| Compound | Space group | Case | Method | Remark | Result | experiment |
|---|---|---|---|---|---|---|
| BO₅PPb | P3₂21 | - | DFT-PBEsol | - | volume 11.9 Å³/atom | volume = 11.55 Å³/atom (diffraction) |
| Ti3FeRh2 | P4/mmm | - | DFT-r2SCAN | - | volume 14.1 Å³/atom | - |
| Al₂C₂Cr₃Nb | P3m1 | -3% biaxial strain in the (0001) plane | DFT-PBEsol | doubtful: the average over energy may be far from the value at the Fermi level itself, and can even change the other way | density of states within about 0.2 eV of the Fermi level 0.676 states/eV per atom | - |
| Cu₂GaInNi₄ | I4/mmm | - | PET-OMat-S (machine-learned potential) | - | bulk modulus 155 GPa | - |
| C₃₄H₂₀F₄O₂ | P1̄ | - | HSE06+D3(BJ) | - | lowest optical phonon at the zone centre (negative if imaginary) 47.38 cm⁻¹ | - |
| Co4Ni4N | I4/mmm | +1.2% uniaxial strain along [001] | DFT-r2SCAN | - | net moment 1.04 μB/atom | - |
| Mo₂ReTe₈V | Imm2 | +1% biaxial strain in the (010) plane | rev-vdW-DF2 | - | hole mass (harmonic mean over directions) 1.645 m_e; energy relative to the unstrained cell 2.224 meV/atom; mean in-plane stress, positive in tension 1.430 GPa | - |
| Cs₃O₈W | I4̄2m | - | PET-OMat-S (machine-learned potential) | - | bulk modulus 23 GPa | - |
| InLa₂O₂ | I4/mmm | - | DFT-r2SCAN | - | energy of formation -2.68 eV/atom | - |
| Cu₂Y₂Zn | P4/mbm | - | PET-OMat-S (machine-learned potential) | - | bulk modulus 70 GPa | - |
| Cd₂Hg₄S₃Se₃ | Cm | -2.4% biaxial strain in the (100) plane, other dimensions held | DFT-HSE06 | - | calculated smallest direct gap 0.643 eV | - |
| InTaNi2 | P4/mmm | - | DFT-PBEsol | - | bulk modulus 158 GPa | - |
| monoclinic PdSe₂ | - | - | PET-OMAD-S (machine-learned potential) | doubtful: it includes the strain energy of another functional's geometry | energy of formation -0.32 eV/atom | - |
| CsMg2Sn2As3 | Pmmm | - | TASK | - | calculated band gap 0.00 eV | - |
| AgMnTe₄Tl₂ | I4̄2m | - | PBEsol+DMFT | - | calculated band gap 0.00 eV | - |
| La₂O₆RuSr | R3̄ | - | PBEsol+DMFT | - | largest lasting moment of a d shell in the paramagnet 1.739 μB; largest instantaneous moment of a d shell 2.090 μB | - |